Simulation summary

With TPSS, we obtain for In₄GaPAs₄ (space group I4̄m2, tetragonal) (remark: doubtful: it includes the strain energy of another functional's geometry) a formation energy of -0.21 eV atom⁻¹.

Calculations on MoNbS₄ (space group P6̄m2, hexagonal) with rVV10 yield a formation energy of -1.05 eV atom⁻¹.

Calculations on Sn2PbSi (space group R3m) with MACE-MPA-0 (machine-learned potential) yield a formation energy of 0.21 eV atom⁻¹.

Calculations on Ga₅AlAs₆ (space group Pm, monoclinic) with LDA (remark: doubtful: it includes the strain energy of another functional's geometry) yield a formation energy of -0.34 eV atom⁻¹.

Calculations on zinc thioaluminate (space group I4̄, tetragonal) with r²SCAN yield a formation energy of -1.21 eV atom⁻¹.

Calculations on ScBi2S4I (space group P4/mmm) with GGA-PBEsol yield a formation energy of -0.70 eV atom⁻¹.

Calculations on GaAlNAs (space group P-6m2) with PET-OMAD-S (machine-learned potential) yield a formation energy of 0.23 eV atom⁻¹.

Calculations on Cd₃Se₂Te (space group I4/mmm, tetragonal) with PET-OMat-S (machine-learned potential) yield a formation energy of -0.40 eV atom⁻¹.

Calculations on Mg2AsCl (space group R3m) with r²SCAN (remark: doubtful: it includes the strain energy of another functional's geometry) yield a formation energy of -1.00 eV atom⁻¹.

With GGA-PBEsol, we obtain for CuInS2 (space group C2/m) (remark: doubtful: it includes the strain energy of another functional's geometry) a formation energy of -0.37 eV atom⁻¹. As measured, CuInS2 (I-42d) has a formation enthalpy of -221.7 kJ/mol.

With SevenNet-0 (machine-learned potential), we obtain for Cd8S2Se3Te3 (space group Pmm2) a formation energy of -0.45 eV atom⁻¹.

With PBE+U, we obtain for GeCrO₃ (space group P1̄, triclinic) a formation energy of -2.02 eV atom⁻¹.

With GGA-PBEsol, we obtain for WMoSi₂C₄ (space group P3m1, trigonal) (P3m1-ordered, unlike-pair fraction 30%) a formation energy of 0.26 eV atom⁻¹.

Calculations on CdS₅ (space group Pmn2₁, orthorhombic) with PBE+D3(BJ) yield a formation energy of -0.07 eV atom⁻¹.

Calculations on Ba2TiRuO6 (space group Pmm2) with MACE-MPA-0 (machine-learned potential) yield a formation energy of -2.55 eV atom⁻¹.

With r²SCAN, we obtain for Pb2ZrTiO6 (space group P4/mmm) (remark: doubtful: it includes the strain energy of another functional's geometry) a formation energy of -2.63 eV atom⁻¹.

With GGA-PBE, we obtain for zinc blende ZnS (space group F4̄3m, cubic) (remark: doubtful: it includes the strain energy of another functional's geometry) a formation energy of -0.81 eV atom⁻¹. Experimentally, ZnS (F-43m) has a formation enthalpy of -49.2 kcal/mol, or -1.07 eV/atom (zinc blende, 298 K).

Calculations on Ag₃Bi₂PS₆ (space group P3̄m1, trigonal) with GGA-PBE yield a formation energy of -0.08 eV atom⁻¹.

Calculations on GaScCl6 (space group R3) with revPBE (remark: doubtful: it includes the strain energy of another functional's geometry) yield a formation energy of -1.62 eV atom⁻¹.

Calculations on Mg₃O₂S (space group P3̄m1, trigonal) with WC yield a formation energy of -2.20 eV atom⁻¹.

Calculations on Zn₂SnGeN₄ (space group Pc, monoclinic) with PBE+D3(BJ) (remark: doubtful: it includes the strain energy of another functional's geometry) yield a formation energy of -0.31 eV atom⁻¹.

With PET-OMat-S (machine-learned potential), we obtain for Re₃Fe₃Pt₂ (space group Amm2, orthorhombic) a formation energy of -0.08 eV atom⁻¹.

With RPBE, we obtain for InTlTeSe (space group Ima2) (remark: doubtful: it includes the strain energy of another functional's geometry) a formation energy of -0.43 eV atom⁻¹.

With GGA-PBEsol, we obtain for Pb₂HfTiO₆ (space group Amm2, orthorhombic) a formation energy of -2.53 eV atom⁻¹.

With rSCAN, we obtain for Ag2ReMoO6 (space group R-3) (remark: doubtful: it includes the strain energy of another functional's geometry) a formation energy of -1.36 eV atom⁻¹.

Calculations on SnSi7C8 (space group R3m) with GGA-PBEsol yield a formation energy of -0.07 eV atom⁻¹.

Calculations on Mn2AlO4 (space group Imma) with SCAN (remark: doubtful: it includes the strain energy of another functional's geometry) yield a formation energy of -2.46 eV atom⁻¹.

With PBE+D3(BJ), we obtain for 1T-niobium ditelluride (space group P3̄m1, trigonal) a formation energy of -0.42 eV atom⁻¹.

With r²SCAN, we obtain for CuSi₄ (space group Ccce, orthorhombic) a formation energy of 0.40 eV atom⁻¹.

With GGA-PBE, we obtain for ErCoSn (space group Pnma, orthorhombic) a formation energy of -0.49 eV atom⁻¹.

With WC, we obtain for monoclinic tricobalt tetraselenide (remark: doubtful: it includes the strain energy of another functional's geometry) a formation energy of -0.21 eV atom⁻¹. Measurements on Co0.75Se (alloy, γ) find a formation enthalpy of -54.5 kJ/mol, or -0.323 eV/atom (298.15 K, recalculated from 700 K with estimated heat capacity, electrochemical cell EMF).

With r²SCAN, we obtain for CuSnO₂ (space group P4/nmm, tetragonal) (remark: doubtful: it includes the strain energy of another functional's geometry) a formation energy of -0.94 eV atom⁻¹.